C6H10F6N2Si [P2/c] | r2SCAN+rVV10 | electrons per atom (filled shells, N 2p): 3.9 | band centre from the valence band top (filled shells, N 2p): -7.21 eV | electrons per atom (filled shells, H 1s): 0.5 | band centre from the valence band top (filled shells, H 1s): -6.15 eV | electrons per atom (filled shells, Si 3p): 0.6 | band centre from the valence band top (filled shells, Si 3p): -5.47 eV
Hf3Co2Zn [P4/mmm] | DFT-r2SCAN | states at the Fermi level: 0.35 per eV per atom
LiSO3F [C2/m] | r2SCAN+rVV10 | energy above hull: 0.0 meV/atom | cohesive energy: 4.31 eV/atom | density: 2.41 g/cm³
Sc6Ir2O [P21/c] | DFT-r2SCAN | shear modulus: 35.3 GPa | Young's modulus: 94.3 GPa | Poisson ratio: 0.34 | density: 6.65 g/cm³ | hydrostatic bulk modulus: 92.7 GPa | universal anisotropy index: 0.61
alluaudite-type NaCo3(HPO4)2(PO4) | r2SCAN+U | field gradient Vzz (Na): 1.17 ×10²¹ V/m² | field gradient's asymmetry (Na): 0.93 | quadrupole coupling size (Na): 2.95 MHz | highest NQR line (Na): 1.67 MHz | field gradient Vzz (H): 1.51 ×10²¹ V/m² | field gradient's asymmetry (H): 0.31
Ca2CuAu4Al3 [P-4m2] | DFT-r2SCAN | states at the Fermi level per eV per atom of its element (Ca 3d): 0.44 | states at the Fermi level per eV per atom of its element (Cu 3d): 0.11 | states at the Fermi level per eV per atom of its element (Au 5d): 0.096 | states at the Fermi level per eV per atom of its element (Al 3p): 0.66
Ra2CaRuO6 [Fm-3m] | DFT-r2SCAN | interband ε2 (3 eV): 5.9 | interband ε2 (5 eV): 0.13
CsTi5Se8 [C2/m] | DFT-r2SCAN | net magnetic moment: 0.00 μB/atom
Rb2LiPbI5 [Cmc2_1] | r2SCAN+rVV10 | mean Bader basin volume (Rb): 29.5 Å³ | mean Bader basin volume (Li): 4.2 Å³ | mean Bader basin volume (Pb): 27.1 Å³ | mean Bader basin volume (I): 55.1 Å³
C18H42O2OsP2 [P-1] | r2SCAN+rVV10 | field gradient Vzz (P): -7.18 ×10²¹ V/m² | field gradient's asymmetry (P): 0.06 | field gradient Vzz (O): -9.45 ×10²¹ V/m² | field gradient's asymmetry (O): 0.09 | quadrupole coupling size (O): 5.85 MHz | highest NQR line (O): 1.75 MHz
Cs2CaPaSe4 [P2/m] | r2SCAN+rVV10 | electron density of states mass: 1.2 m_e | effective density of conduction states at 300 K: 3.2e+19 per cm³ | distance to the next conduction band of its spin: 0.19 eV | hole density of states mass: 24 m_e | effective density of valence states at 300 K: 3e+21 per cm³ | distance to the next valence band of its spin: 1.47 eV
CaBi4Si3O13 [P6_3] | DFT-r2SCAN | mean Bader basin volume (Ca): 11.7 Å³ | mean Bader basin volume (Bi): 18.0 Å³ | mean Bader basin volume (Si): 2.8 Å³ | mean Bader basin volume (O): 14.8 Å³
C10H8Cl2Cu2N2 [P-1] | r2SCAN+rVV10 | volume: 11.1 Å³/atom; vs lab value: volume = 11.92 Å³/atom (293 K, diffraction)
Ag4Au4Al [I4/mmm] | DFT-r2SCAN | formation energy: -0.12 eV/atom
La2Pt7Ga12 [P-6] | DFT-r2SCAN | mean Bader charge (La): 1.63 e | mean Bader charge (Pt): -1.36 e | mean Bader charge (Ga): 0.52 e
ZrTa2AlC2 [P6_3/mmc] | DFT-r2SCAN | nearest neighbours (Ta–C): 2.17 Å | nearest neighbours (Zr–C): 2.34 Å | nearest neighbours (Ta–Al): 2.86 Å
MgNbPd6 [P4/mmm] | DFT-r2SCAN | field gradient Vzz (Mg): 0.26 ×10²¹ V/m² | field gradient's asymmetry (Mg): 0.00 | quadrupole coupling size (Mg): 1.27 MHz | highest NQR line (Mg): 0.380 MHz | field gradient Vzz (Nb): -0.64 ×10²¹ V/m² | field gradient's asymmetry (Nb): 0.00
Y3Pd8Au [R3m] | DFT-r2SCAN | states at Fermi level with spin-orbit coupling: 0.49 per eV per atom
CaLa4S5 [I4/m] | r2SCAN+rVV10 | resistivity times mean free path along worst axis: 20.4 ×10⁻¹⁶ Ω m²
AgZnCrF6 [P-31c] | DFT-HSE06 | computed band gap: 4.64 eV
MgAg6Sb [P4/mmm] | DFT-r2SCAN | interband ε2 (3 eV): 8.0 | interband ε2 (5 eV): 4.3
Ca3NiGa2 [Pnma] | DFT-r2SCAN | states at the Fermi level: 0.73 per eV per atom
Rb2NaAmF6 [I4/m] | r2SCAN shifted to the HSE06 gap | refractive index at 589 nm (across c): 1.46 | refractive index at 589 nm (along c): 1.45
IrP3O9 [P-1] | DFT-r2SCAN | mean electron effective mass: 3.20 m_e
Zn5Al [C2/m] | DFT-r2SCAN | absorption of a small sphere in water (400 to 700 nm): 7.0 μm²/μm³ | absorption of a small sphere in water (700 to 1350 nm): 0.39 μm²/μm³
Sr2Rh2Br [P6_3/mmc] | r2SCAN+rVV10 | colour CIELAB (L*): 70 | colour CIELAB (a*): 2 | colour CIELAB (b*): -2 | colour CIELAB (C*): 2
KCoAsO4 [R-3] | r2SCAN+U | hole mass (in the ab plane): 7.9 m_e
YPt2Si [Cmcm] | DFT-r2SCAN | formation energy: -1.23 eV/atom
C12H6F2N2O2 [P-1] | r2SCAN+rVV10 | mean electron effective mass: 3.20 m_e
Y2Ag5Zn12 [R-3m] | DFT-r2SCAN | volume: 16.6 Å³/atom
PuSnO [P4/nmm] | DFT-r2SCAN | volume: 21.0 Å³/atom
LaZrTiIr2 [I-4m2] | DFT-r2SCAN | states at Fermi level with spin-orbit coupling: 0.91 per eV per atom | cohesive energy with spin-orbit coupling: 6.21 eV/atom